First-principles data

At the HSE06@PBE level, In2AlGaP4 (Pm) shows a calculated smallest direct gap of 1.665 eV.
According to HSE06@PBE, ordered Na0.5Li0.5IrO2 (P2/m, monoclinic) (-1.2% (010) biaxial strain) has a calculated smallest direct gap of 3.116 eV.
At the GFN1-xTB (tight binding) level, ordered WSe1.75Te0.25 (P3m1, trigonal) (-1.2% (0001) biaxial strain) shows a calculated smallest direct gap of 1.391 eV.
According to HSE06@PBE, BaH2 (Pnma) has a calculated smallest direct gap of 4.388 eV.
According to MS2, TiO2 (P42/nmc) (on the lattice of HfO2) has a calculated smallest direct gap of 2.529 eV. In the lab, unstrained TiO2 (anatase, I41/amd) shows a smallest direct gap of 3.98 eV (experiment quoted from earlier work).
At the r2SCAN level, vacancy-ordered double perovskite cesium hexachlorotellurate (Fm-3m, cubic) (under uniaxial strain of -2.4% in the [110] direction, other dimensions fixed) shows a calculated smallest direct gap of 3.075 eV.
According to GW (G0W0 from LDA), cubic PbTiO3 (Pm-3m) has a calculated smallest direct gap of 2.812 eV.
According to PBE, chlorargyrite (silver(I) chloride) (-2% (111) biaxial strain) has a calculated smallest direct gap of 2.877 eV. Experiment gives unstrained AgCl (Fm-3m) a smallest direct gap of 5.15 eV.
According to HSE06@PBE, tin zinc oxide (Sn7ZnO8) (Cm, monoclinic) has a calculated smallest direct gap of 1.309 eV.
At the HSE06@PBE level, high tridymite (silicon dioxide) shows a calculated smallest direct gap of 7.169 eV. Experiment gives SiO2 (P42/mnm) an optical gap of 8.75 eV (single crystal, 290 K, optical absorption threshold).
At the HSE06@PBE level, digold trisulfide (Fdd2, orthorhombic) (remark: doubtful: the step to a band edge, which was taken from another method's bands, may not hold here) shows a calculated smallest direct gap of 0.872 eV.
At the HSEsol level, copper indium selenide (P-4m2, tetragonal) (under 2 GPa pressure) shows a calculated smallest direct gap of 0.665 eV. In the lab, CuInSe2 (chalcopyrite, I-42d) at ambient pressure shows a band gap of 1.02 eV (300 K).